Calculated properties

* AlFeLa2O6 (space group R-3), (0001) in-plane biaxial strain of +1%: DFT-PBEsol lattice parameter a 5.417 angstrom, c lattice constant 12.90 angstrom, ρ_calc 6.939 g/cm³, mean nearest-neighbour (NN) spacing 2.016 angstrom, minimum first-shell coordination distance d_min of La 2.469 angstrom, d_max from La to its first coordination shell 2.469 angstrom
* HoFe3B4O12 (space group R32): PBE+U lattice parameter a 9.616 angstrom, c lattice constant 7.647 angstrom
* ordered Na0.5Li0.5S (space group P3m1), (0001) in-plane biaxial strain of -0.75%: DFT-PBEsol lattice parameter a 4.193 angstrom, c lattice constant 9.858 angstrom, ρ_calc 2.081 g/cm³, mean nearest-neighbour (NN) spacing 2.440 angstrom, minimum first-shell coordination distance d_min of Li 2.632 angstrom, d_max from Li to its first coordination shell 2.735 angstrom
* orthorhombic FeS2, (001) in-plane biaxial strain of +2%: DFT (LDA) lattice parameter a 4.435 angstrom, lattice constant b 5.415 angstrom, c lattice constant 3.292 angstrom, ρ_calc 5.040 g/cm³, mean nearest-neighbour (NN) spacing 2.207 angstrom, minimum first-shell coordination distance d_min of Fe 2.207 angstrom; vs lab value: FeS2 (Pnnm): a = 4.445, b = 5.425, c = 3.386 Å (diffraction, on the paper's own axes); unstrained FeS2 (orthorhombic, Pnnm): density 4.87 g/cm³
* MgCd3Zn2S6 (space group P3m1), -1% biaxial strain in the (0001) plane: DFT-PBE lattice parameter a 4.003 angstrom, c lattice constant 20.11 angstrom, ρ_calc 4.074 g/cm³, mean nearest-neighbour (NN) spacing 2.430 angstrom, minimum first-shell coordination distance d_min of Zn 2.347 angstrom, d_max from Zn to its first coordination shell 2.421 angstrom
* GaAlO3 (space group R3m), +0.8% biaxial strain in the (11-20) plane: DFT-PBEsol lattice parameter a 3.090 angstrom, c lattice constant 17.68 angstrom, ρ_calc 4.967 g/cm³, mean nearest-neighbour (NN) spacing 1.894 angstrom, minimum first-shell coordination distance d_min of O 1.777 angstrom, d_max from O to its first coordination shell 2.061 angstrom
* TiTaCN (space group R3m): DFT (r2SCAN) lattice parameter a 3.085 angstrom, c lattice constant 15.20 angstrom, ρ_calc 10.13 g/cm³, mean nearest-neighbour (NN) spacing 2.164 angstrom
* In6As5N (space group P31m): DFT (r2SCAN) lattice parameter a 7.230 angstrom, c lattice constant 6.847 angstrom, ρ_calc 5.772 g/cm³, mean nearest-neighbour (NN) spacing 2.443 angstrom, minimum first-shell coordination distance d_min of N 2.194 angstrom, d_max from N to its first coordination shell 2.217 angstrom
* Fe3SSe2 (space group P-6m2), uniaxially strained by -0.8% along [1-100]: DFT-PBE lattice parameter a 3.692 angstrom, c lattice constant 15.33 angstrom, ρ_calc 6.535 g/cm³, mean nearest-neighbour (NN) spacing 2.418 angstrom, minimum first-shell coordination distance d_min of S 2.384 angstrom, d_max from S to its first coordination shell 2.484 angstrom
* tetragonal SnK2Br6: DFT-PBE lattice parameter a 7.551 angstrom, c lattice constant 11.21 angstrom, ρ_calc 3.514 g/cm³, mean nearest-neighbour (NN) spacing 2.842 angstrom, minimum first-shell coordination distance d_min of Sn 2.651 angstrom, d_max from Sn to its first coordination shell 2.660 angstrom; vs lab value: SnK2Br6 (phase not stated): density 3.783 g/cm³
* w-BN (space group P63mc), (11-20) in-plane biaxial strain of -2%: DFT-PBEsol lattice parameter a 2.508 angstrom, c lattice constant 4.121 angstrom, ρ_calc 3.628 g/cm³, mean nearest-neighbour (NN) spacing 1.534 angstrom, minimum first-shell coordination distance d_min of B 1.534 angstrom, d_max from B to its first coordination shell 1.551 angstrom; vs lab value: unstrained BN (w-BN, P63mc): a = 2.55, c = 4.213 Å (298 K, X-ray structural analysis); unstrained BN (wurtzite, P63mc): density 3.487 g/cm³
* NiAs-type CrSb (space group P63/mmc), spins ferromagnetic: DFT-PBE lattice parameter a 4.008 angstrom, c lattice constant 5.852 angstrom, ρ_calc 7.088 g/cm³, mean nearest-neighbour (NN) spacing 2.738 angstrom; vs lab value: CrSb (NiAs type, P63/mmc): a = 4.127, c = 5.451 Å (298 K); CrSb (hexagonal, P63/mmc): density 7.11 g/cm³ (298 K)
* Rh3MoZr2 (space group R-3m), (0001) in-plane biaxial strain of +3%: DFT-PBE lattice parameter a 5.505 angstrom, c lattice constant 12.12 angstrom, ρ_calc 9.193 g/cm³, mean nearest-neighbour (NN) spacing 2.697 angstrom, minimum first-shell coordination distance d_min of Zr 2.949 angstrom, d_max from Zr to its first coordination shell 3.311 angstrom
* Sn2NaAs2 (space group R-3m), 2 GPa: DFT-PBEsol lattice parameter a 3.961 angstrom, c lattice constant 26.79 angstrom, ρ_calc 5.615 g/cm³, mean nearest-neighbour (NN) spacing 2.733 angstrom, minimum first-shell coordination distance d_min of Na 2.995 angstrom, d_max from Na to its first coordination shell 2.995 angstrom; vs lab value: Sn2NaAs2 (R-3m) at ambient pressure: a = 4.006, c = 27.581 Å (diffraction)
* InGaSe3 (space group C2/m): DFT (r2SCAN) lattice parameter a 16.55 angstrom, lattice constant b 4.001 angstrom, c lattice constant 7.756 angstrom, ρ_calc 5.595 g/cm³, mean nearest-neighbour (NN) spacing 2.562 angstrom, β (conventional cell) 103.1 °
* YInSc5N7 (space group Cm), +2% biaxial strain in the (001) plane: DFT-PBEsol lattice parameter a 10.88 angstrom, lattice constant b 3.288 angstrom, c lattice constant 9.550 angstrom, ρ_calc 5.145 g/cm³, mean nearest-neighbour (NN) spacing 2.226 angstrom, minimum first-shell coordination distance d_min of Y 2.336 angstrom